Computed values

Compound; Symmetry; System; Method; Theoretical electronic band gap [eV]; experiment
LaCoSn5; P4/mmm; -; hybrid DFT (HSE06); 0.00; -
rhombohedral Pb₃MgSe₃Te; No. 160; keeping the CdPb₃Se₃Te lattice; DFT (PBEsol); 1.05; -
trigonal Ag₂LaBaSb₂; No. 164; keeping the BaLaPd₂Sb₂ lattice; hybrid DFT (HSE06); 0.00; -
rhombohedral Bi₂BeCs₄; No. 166; -; r2SCAN+SOC; 0.76; -
tetragonal CaGe₂Al₂; No. 129; -; hybrid DFT (HSE06); 0.00; -
tetragonal NiCs₂Br₅; No. 107; -; hybrid DFT (HSE06); 1.13; -
rhombohedral SnSiO₃; No. 148; -; hybrid DFT (HSE06); 2.84; -
orthorhombic Cu₃MnNi₄; No. 42; -; AM05; 0.00; -
orthorhombic BaSI; No. 71; -; GW (G0W0 from HSE06); 4.35; -
MgIn2SnAs4; I-42m; -; PBE0+SOC; 1.34; -
Ni3Si; Pm-3m; +2% uniaxial strain along [110]; hybrid DFT (HSE06); 0.00; unstrained Ni3Si (Pm-3m): band gap 0 eV (metallic, no gap)
Ca2ThS4; Cmmm; -1.5% uniaxial strain along [001]; WC; 2.26; -
SrCaPb2TeS3; Pm; on the lattice of SrCaSn2TeS3; hybrid DFT (HSE06); 2.24; -
monoclinic V₃Si₂Ge₄; No. 5; -; DFT (r2SCAN); 0.00; -
cubic CuBC₄N₄; No. 215; under biaxial strain of -1.6% in the (001) plane; mTASK; 3.85; -
Ba2Y2Ag2SeS5; Cm; -; rev-vdW-DF2; 1.03; -
SrCaLa4C2Sn2; I4/mmm; -; DFT (r2SCAN); 0.00; -
tetragonal Sn₂C; No. 119; -; HISS; 0.00; -
Ca2RhNiGe2; P-4m2; -; HISS; 0.00; -
tetragonal MgHg₂CdTe₄; No. 82; -; DD-RSH-CAM+SOC; 1.05; -
cubic RhIrMnHf; No. 216; -; vdW-DF-cx+SOC; 0.00; -
NaLi2VO4; I-42m; -; DFT (PBEsol); 3.77; -
monoclinic PbCa₂Br₆; No. 12; under biaxial strain of -1.2% in the (001) plane; HSE06+D3(BJ); 4.30; -
epsilon-InSe; No. 187; -; HSE06+D3(BJ); 1.17; band gap 1.31 eV (4 K, near-band-edge photoluminescence peak)